r2SCAN+rVV10 predicts that TcZn3In8Sn4Sb16 in P-4m2 has a G of 21 GPa and a modulus of elasticity of 56 GPa. derived from r2SCAN, and from the RPA on the lowest face (on RPBE's orbitals, with r2SCAN's relaxation) gives CsCl-type IrGa in Pm3̄m a product of shear modulus and interatomic spacing divided by the surface energy in the random phase approximation of 11.1. r2SCAN meta-GGA gives ScFe4P2 in P42/mnm a V/N of 13 Å³/atom. HSE06 hybrid DFT predicts that WP2O7 in I-42d has a calculated band gap of 0.0 eV. HSEsol gives normal spinel magnesium orthostannate a calculated band gap of 3.9 eV. r2SCAN meta-GGA predicts that B2 RhZn has a net magnetization of 0.0 μB per atom. In experiments on TaC (Fm-3m), the formation enthalpy is -150.7 kJ/mol (fcc, 298 K). r2SCAN meta-GGA predicts that rocksalt tantalum(IV) carbide in Fm3̄m has a formation energy from the elements of -0.7 eV/atom. r2SCAN meta-GGA predicts that the (201) surface of Mn4GeP in Pnma has a surface formation energy of 1.5 J/m2. r2SCAN meta-GGA gives the Ba₁₈AgN₆F₁₇ (100) surface in P1 a surface formation energy of 0.2 J/m2. r2SCAN meta-GGA gives Cu3GeS4 in I-42m a calculated density of 4.53 g/cm³, a ΔE vs. competing phases of -17 meV atom⁻¹, a cohesion energy of 3.85 eV/atom and a density of states at the Fermi level of 0.59 per eV per atom. r2SCAN meta-GGA gives the ZrGa₂ (311) surface in Cmmm (slab: large) an adsorption energy E_ads of H at the r2SCAN level of -0.49 eV, an adsorption energy E_ads of N at the r2SCAN level of -1.36 eV and a r²SCAN adsorption energy difference ΔE_H* − ΔE_N* of 0.86 eV. HSEsol predicts that Tl₂ZrO₃ in Cmcm has a calculated band gap of 2.8 eV. r2SCAN meta-GGA gives the Ge₂Si (110) surface in I4/mmm a surface formation energy of 1.1 J/m2. HSE06 hybrid DFT predicts that a neutral O vacancy in Ba2ThZrO6 in P21/c (O-rich) has a ΔEf of 6.6 eV. r2SCAN+rVV10 predicts that Pr₉In₂As₈ in R3̄m has a calculated density of 6.44 g/cm³ and a density of states at the Fermi level of 0.188 per eV per atom. r2SCAN meta-GGA gives VMn₄Co₁₄ in P1̄ a calculated density of 8.30 g/cm³, a ΔE vs. competing phases of 10 meV atom⁻¹, a cohesion energy of 4.51 eV/atom and a density of states at the Fermi level of 0.72 per eV per atom. r2SCAN meta-GGA gives Sc₅SiN₅ in P4/mmm a formation energy from the elements of -1.9 eV/atom. r2SCAN meta-GGA predicts that Mo as a dilute alloying solute in Ti₂TaW₂C₅ in P6₃/mmc has a solution energy of Mo on the Ta site of -1.28 eV, a ΔH_sol(Mo on Ta site) at saturation of -0.86 eV and a change in supercell volume on replacing one tantalum atom with molybdenum of -2.0 Å^3. r2SCAN meta-GGA predicts that the ordered Sr₀.₇₅Ca₀.₂₅O₂ (103) surface in P4/mmm (remark: perhaps lowered by a distortion) has a surface formation energy of 0.6 J/m2. In experiments on SiC (phase not stated), the formation enthalpy is -65.3 kJ/mol (298 K). r2SCAN meta-GGA gives SiC in Cmc21 a formation energy from the elements of -0.3 eV/atom. r2SCAN meta-GGA gives the HfMo₇ (131̄) surface in C2/m a surface formation energy of 3.2 J/m2. an estimate of Ce³⁺'s light (PBEsol ΔSCF and a learned potential's force constants, scaled to measurement) predicts that KGdO₂ in R3̄m has an est. Ce(III) 5d-to-4f transition energy in emission of 2.28 eV. HSEsol gives LiPa₃O₈ in Pm3̄m a calculated band gap of 4.2 eV. r2SCAN meta-GGA predicts that Ca₃CrN₃ in Cmcm has a formation energy from the elements of -1.1 eV/atom. r2SCAN meta-GGA predicts that the SrCu₇O₁₂ (110) surface in Im3̄ has an adsorption energy E_ads of H at the r2SCAN level of -2.40 eV. r2SCAN meta-GGA predicts that Ba2Gd5Sb3Te4 in I4/mmm has a formation energy from the elements of -1.6 eV/atom. B3LYP predicts that Ni16Si7PoO32 in P-43m has a formation energy from the elements of -2.0 eV/atom. r2SCAN meta-GGA gives Mo₁₆Co₁₆Ga₁₅ in I4̄3m a V/N of 15 Å³/atom. r2SCAN+rVV10 predicts that the Bi₂Hf₅N₄ (0001) surface in P3̄m1 has a surface formation energy of 0.2 J/m2. an optimally tuned hybrid (PBE-based, with a spin-orbit correction) gives Cs₂Cu₂ThS₄ in C2/m a calculated energy difference ΔEg between the smallest direct and fundamental band gaps using the optimally tuned (OT) hybrid of 0.00 eV. As measured, Mg3As2 (Ia-3) has a band gap of 2.6 eV (cubic). r2SCAN+rVV10 gives trimagnesium diarsenide in Ia3̄ a calculated band gap of 1.8 eV. r2SCAN meta-GGA gives Zr₄Fe₆RuAl in P3̄m1 a net magnetization of 0.0 μB per atom.